crystal  symmetry  case  functional  remark  result  measured
Br1 F2 Na1  #166  (0001) biaxial strain, ε_∥ = -3.6%, ε_⊥ = 0  DFT-LDA  -  calculated smallest direct gap 1.189 eV  -
Al1 Pt3  #139  -  RPA@r²SCAN  -  formation energy -0.6 eV per atom  Al1 Pt3 (P4/mbm): formation enthalpy -280 kJ/mol, or -0.7255 eV/atom (quoted from the de Boer 1988 and Pretorius 1991 compilations)
UCo5Si3  P4/mmm  +2.25% biaxial strain in the (001) plane  DFT (PBEsol)  -  lattice constant a 3.936 Å; lattice constant c 7.345 Å; density 9.003 g/cm³; mean distance to the nearest neighbour 2.386 Å; shortest distance from Si to its first shell of neighbours 2.280 Å; longest distance from Si to its first shell of neighbours 2.500 Å  -
Ga1 Mn1 Rh2  #139  -  PBEsol+SOC  -  density of states within about 0.2 eV of the Fermi level 0.652 states/eV per atom; largest spin moment on one atom 3.424 μB; largest orbital moment on one atom, in size 0.033 μB  -
Ba1 Cu1 Lu1 S2 Se1  #63  -  SCAN0  -  calculated band gap 2.8 eV  -
PdGeS2Se  C2/m  +1.5% biaxial strain in the (010) plane  r²SCAN+rVV10  -  hole mass (harmonic mean over directions) 1.383 m_e; energy relative to the unstrained cell 1.035 meV/atom; mean in-plane stress, positive in tension 0.593 GPa  -
Ga4 Mn2 Sc1  #139  -  MS-B86bl  -  density of states within about 0.2 eV of the Fermi level 0.585 states/eV per atom; spin polarisation near the Fermi level -15.05 %; largest spin moment on one atom 2.885 μB  -
Nb1 Ta2 W5  #42  -  rev-vdW-DF2  -  density of states within about 0.4 eV of the Fermi level 0.534 states/eV per atom  -
B3 In1 N1 P3  #6  at a pressure of 6 GPa  HSE06 hybrid DFT  -  calculated band gap 0.0 eV  -
Co3 Ga2  #123  -  DFT (PBEsol)  doubtful  density of states within about 0.2 eV of the Fermi level 0.766 states/eV per atom; spin polarisation near the Fermi level -28.32 %  -
Pd3In2Sn3  R-3m  -  HSE06 hybrid DFT  -  bulk modulus 82 GPa  -
C2 Ga1 Se1 Ti4  #187  -  HSE06 hybrid DFT  without LO-TO splitting  highest zone-center phonon 637 cm⁻¹  -